First-principles data

We ran r2SCAN+D4 on K2CuGa3Se6 in C2/c and found that its unit-cell edge length a is 11.000 Å, its lattice constant b is 11.027 Å, its lattice parameter c is 20.692 Å and its unit cell parameter beta is 97.70 degrees.

When D022 NbAl3 in I4/mmm is calculated with AM05, the unit-cell edge length a is 3.823 Å and the lattice parameter c is 8.558 Å. In experiments on NbAl3 (I4/mmm), a = 3.832, c = 8.597 Å (D0_22, polycrystal, about 0.9 at.% Ni dissolved, X-ray diffraction).

We ran vdW-DF-cx on C15 LaAl2 and found that its unit-cell edge length a is 8.076 Å. When LaAl2 (Fd-3m) is measured, a = 8.153 Å.

We ran r2SCAN+rVV10 on tetragonal Nd4InSbS9 in P43212 and found that its unit-cell edge length a is 10.135 Å and its lattice parameter c is 27.936 Å. When Nd4InSbS9 (P43212) is measured, a = 10.072, c = 27.829 Å (293 K, diffraction).

We ran r2SCAN on RbCuZrSe3 in Cmcm and found that its unit-cell edge length a is 3.913 Å, its lattice constant b is 15.323 Å and its lattice parameter c is 10.232 Å. Experimentally, it has a = 3.895 Å (single crystal, 293 K, single-crystal X-ray diffraction, on the paper's own axes).

When Yb2CdS4 thiospinel is calculated with revTPSS, the unit-cell edge length a is 11.176 Å. In the lab, Yb2CdS4 (Fd-3m) shows a = 11.072 Å (diffraction).

When MAX-phase Ti2GaN is calculated with LDA, the unit-cell edge length a is 2.954 Å and the lattice parameter c is 13.042 Å. When Ti2GaN (P63/mmc) is measured, a = 3.004 Å (hexagonal).

We ran r2SCAN+D3 on rhombohedral SbI3 in R-3 and found that its unit-cell edge length a is 7.452 Å and its lattice parameter c is 20.821 Å. Experimentally, it has a = 7.505, c = 20.966 Å (rhombohedral, 300 K, hexagonal setting, synchrotron powder XRD).

We ran OFR2 on orthorhombic Th2S3 in Pnma and found that its unit-cell edge length a is 10.798 Å, its lattice constant b is 3.903 Å and its lattice parameter c is 10.811 Å. In the lab, it shows a = 10.99, b = 3.96, c = 10.85 Å (diffraction, on the paper's own axes).

When zinc-blende CdSe is calculated with vdW-DF2, the unit-cell edge length a is 6.363 Å. In the lab, it shows a = 6.05 Å (β (cubic)).

We ran BEEF-vdW on D88 Zr5Si3 and found that its unit-cell edge length a is 7.995 Å and its lattice parameter c is 5.572 Å. As measured, it has a = 7.89, c = 5.55 Å.

When C14 TiCr2 in P63/mmc is calculated with r2SCAN+rVV10, the unit-cell edge length a is 4.845 Å and the lattice parameter c is 7.766 Å. In experiments on it, a = 4.932, c = 7.961 Å (MgZn2 type (C14), high-temperature phase).